Calculated properties

NiCuAl (P3m1), (11-20)-oriented surface, 6.7 Å thick film by GGA-PBE → electron work function 4.4 eV
CsRb3 (Fm-3m), (110)-oriented surface, 12.0 Å thick film by GGA-PBEsol → electron work function 2.2 eV
Ti2AlAs (Imm2), (100)-oriented surface, 6.9 Å thick film by GGA-PBE → electron work function 3.4 eV
TiPtSi2 (Pmn21), (100) surface, 8.0 Å film by RPBE → electron work function 4.3 eV
L10 NiCu (P4/mmm), (110)-oriented surface, 3.4 Å thick film by r²SCAN → electron work function 4.9 eV
In2PSb (R-3m), (11-20)-oriented surface, 8.0 Å thick film by PBE+D4 → electron work function 4.2 eV
Mg3Cd (P6_3/mmc), (0001)-oriented surface, 5.1 Å thick film by GGA-PBE → electron work function 3.9 eV
NbTiO4 (Cmmm), (100) surface, 10.0 Å film by GGA-PBE → electron work function 4.7 eV
NiW, (110) film, about 9 Å thick by GGA-PBE → electron work function 4.4 eV
Ta2NbSi6, film with its surfaces parallel to the (001) planes, ~13 Å thick ({0001} of the parent hexagonal lattice) by WC → electron work function 4.2 eV
Heusler Ni2MnSn (Fm-3m), (110)-oriented surface, 6.3 Å thick film by GGA-PBEsol → electron work function 4.6 eV
MoReS4 (Pm), 2D sheet, 1 monolayer by rev-vdW-DF2 → electron work function 4.7 eV
MoPt, (100) film, about 11 Å thick ({0001} on the underlying hexagonal axes) by BLYP → electron work function 4.5 eV
rock-salt HfC (Fm-3m), (001) surface, 11.6 Å film by GGA-PBE → electron work function 4.2 eV; vs measured: HfC (Fm-3m): work function 3.4 eV
MnGa, film with its surfaces parallel to the (101) planes, approximately 9 Å thick, {111} in cubic notation, with mercury replacing the outermost gallium by GGA-PBEsol → electron work function 4.7 eV
α-moly disilicide, (001)-oriented surface, 15.6 Å thick film by rVV10 → electron work function 4.6 eV; vs measured: MoSi2 (I4/mmm): work function 4.5 eV (approximate mid-value of reported values)
W3GeSi5 (Cm), (010) surface, 9.1 Å film by GGA-PBE → electron work function 4.2 eV
IrCuAl2, (110) film, about 8 Å thick by GGA-PBEsol → electron work function 4.9 eV
titanium disilicide, film with its surfaces parallel to the (001) planes, about 8 Å thick, with zirconium in place of the outermost titanium by GGA-PBE → electron work function 3.4 eV
Hf2TiSe6 (R-3), 2D sheet, 1 monolayer by LDA (remark: doubtful) → electron work function 5.5 eV
MnCo (Pm-3m), (110)-oriented surface, 6.0 Å thick film by optB86b-vdW → electron work function 4.9 eV
orthorhombic nickel monosilicide (Pnma), (001)-oriented surface, 5.5 Å thick film by GGA-PBEsol → electron work function 4.3 eV; vs measured: NiSi (Pnma): work function 4.84 eV (approximate value)
NbWS4 (Pm), 2D sheet, 4-layer slab by LDA → electron work function 6.3 eV
Zr2CN (P4/mmm), (110)-oriented surface, 11.5 Å thick film by GGA-PBE → electron work function 2.9 eV
CoAuSi2 (Pmn2_1), (100)-oriented surface, 3.5 Å thick film by GGA-PBE → electron work function 4.7 eV
NiSi2, (111) film, about 9 Å thick by BLYP → electron work function 4.2 eV
orthorhombic PdSn, (010)-oriented surface, 7.9 Å thick film by LDA → electron work function 4.6 eV
AlB2-type scandium diboride, (11-20)-oriented surface, 9.4 Å thick film by AM05 → electron work function 3.5 eV; vs measured: work function 5 eV (single crystal, (11-20) face, synchrotron X-ray photoemission)
MoC, (11-20) film, about 7 Å thick, with P for the outermost C by GGA-PBE → electron work function 4.6 eV
HfMoP (P-62m), (10-10)-oriented surface, 6.0 Å thick film by GGA-PBEsol → electron work function 3.7 eV
gallium monotelluride, Ga-site Si (site 2 of 3) in a sheet, doped with 16.7% silicon by LDA (remark: doubtful) → electron work function 3.4 eV
lonsdaleite-type elemental tin, (0001)-oriented surface, H-terminated 18.9 Å slab by r²SCAN → electron work function 4.5 eV